La3Ga3Al in P-1, neutral vacant Ga site (next to 2 Ga), 28-atom cell, from the pure elements
functional: HSE06
remark: doubtful: it includes the strain energy of another functional's geometry
formation enthalpy: 2.33 eV

CoIn5(100) surface in I4/mcm, 10.4 Å film
functional: r2SCAN
theoretical energy gap: 0.00 eV

Zr2PdNiCu2Ga2 in P-4m2, Zn substitutional on Ga, 1 in 8
functional: HSE06
DOS within ~0.4 eV of E_F: 0.337 states/eV per atom

MgMn2SnO6 in R3, F substitutional on O (site 1 of 2), 1 in 24
functional: r2SCAN+rVV10
total spin magnetic moment of the cell: 33 μ_B
maximum local spin moment: 4.245 μ_B

Ge6SSe2Te3 in P1, neutral vacant Te site (site 1 of 3), 24-atom cell
functional: HSE06
remark: doubtful: the k-points may have missed a band edge, or a crossing of bands
theoretical width of the largest electronic gap close to E_F: 0.284 eV
theoretical occupied-unoccupied gap: 0.284 eV

BeTlCl3 in C2/m, (110) surface, 13.5 Å film
functional: PET-OMat-S (machine-learned potential)
γ_surf: 0.07 J m-2

AuSbTe in C2/c
functional: PBEsol
m_e*: 0.15 m_e

SrCu2O2 in I41/amd
functional: r2SCAN
a-axis lattice constant: 5.459 Å
length of lattice vector c: 9.795 Å
measured: a = 5.48, c = 9.82 Å

Mg6RhIn2 in P31m, Al substitutional on In, 1 in 12
functional: HSE06
substitution energy: 0.41 eV

Pb7S6Se in R-3, neutral vacant Pb site (next to 6 S), 28-atom cell
functional: r2SCAN
average outward displacement of the defect's nearest neighbors: 0.159 Å
largest host-atom relaxation distance: 0.182 Å

Hf4MoPd3 in P4/mmm, (110) surface, 6.9 Å film
functional: HSE12s
remark: doubtful: it includes the strain energy of another functional's geometry
γ_surf: 1.86 J m-2

La2RuZn4(100) surface in P4/nmm, 7.1 Å film
functional: optPBE-vdW
remark: doubtful: it includes the strain energy of another functional's geometry
γ_surf: 0.96 J m-2

ZrMnZn3Cu in R3m
functional: PBEsol
shear sound speed (polycrystalline): 2.946 km/s
Θ_D (elastic): 404.3 K

B2 PdIn, Bi substitutional on Pd, 1 in 16
functional: v2-sregTM
DOS within ~0.4 eV of E_F: 0.337 states/eV per atom

ZnCd3Si4As8 in C2
functional: HSE06
ρ: 4.950 g/cm³
mean nearest-neighbor separation: 2.418 Å
a-axis lattice constant: 8.256 Å
lattice parameter b: 10.96 Å
length of lattice vector c: 8.259 Å
β angle of the conventional unit cell: 90.02 degrees

Be2Ru in P63/mmc
functional: PBEsol
DOS within ~0.4 eV of E_F: 0.621 states/eV per atom

Ca3Bi3As2PS3 in Cm
functional: r2SCAN
theoretical energy gap: 1.28 eV

Mg3BeGe4P8 in C2
functional: GW (G₀W₀@r2SCAN)
theoretical energy gap: 1.98 eV

TaMo(100) surface in P4/nmm, 4.8 Å film
functional: r2SCAN
remark: doubtful
DOS within ~0.2 eV of E_F: 1.110 states/eV per atom

Hf4Zr2C5 in R-3m, Sc substitutional on Hf (site 1 of 2), 1 in 12
functional: PET-OMAD-S (machine-learned potential)
substitution energy: 0.12 eV

Pb5SnSSe5 in P1, neutral antisite S on the Se sublattice (site 3 of 5), 36-atom cell, from the pure elements
functional: HSE06
formation enthalpy: 0.10 eV

LaAu4ZnAl2 in R-3m, Sn substituting for Zn, 1 in 4
functional: MS1
remark: doubtful: it includes the strain energy of another functional's geometry
substitution energy: 1.02 eV

GaAl3N2Sb2 in Cmm2
functional: AM05
theoretical energy gap: 0.00 eV

ZrTi2Fe3 in P4/mmm, neutral vacant Fe site (next to 6 Fe, 4 Ti and 4 Zr), 54-atom cell, from the pure elements
functional: PBEsol
remark: doubtful
formation enthalpy: 1.31 eV

Hf2ZrS4Se2 in P3m1, As substitutional on Se (next to 3 Hf), 1 in 8
functional: r2SCAN+rVV10+SOC
substitution energy: 2.41 eV

Nb2Pt in I4/mcm
functional: r2SCAN
average volume per atom: 17.7 Å3/atom

MgLa4Cu in P4/mmm
functional: SOGGA
DOS within ~0.4 eV of E_F: 1.310 states/eV per atom

LaYAgAl in F-43m
functional: PET-OMAD-S (machine-learned potential)
isotropic shear modulus μ (Hill approximation): 17.60 GPa
Young's modulus (Voigt–Reuss–Hill average): 47.94 GPa
second-order elastic constant C11: 67.61 GPa
second-order elastic constant C12: 53.10 GPa
second-order elastic constant C44: 31.37 GPa
Poisson's ratio ν_H in the Hill approximation: 0.362

ScIrCoSn in F-43m
functional: r2SCAN+rVV10
net spin moment: 0.27 Bohr magnetons per atom

Sr2Ru3O8 in C2/m, neutral vacant Sr site, 26-atom cell, from the pure elements
functional: PET-OMat-S (machine-learned potential)
formation enthalpy: 5.52 eV

MgPtPd4(010) surface in Cmmm, 17.4 Å film
functional: HISS
DOS within ~0.2 eV of E_F: 0.618 states/eV per atom

VSe2 in Cmcm
functional: HSE12s
maximum local spin moment: 1.361 μ_B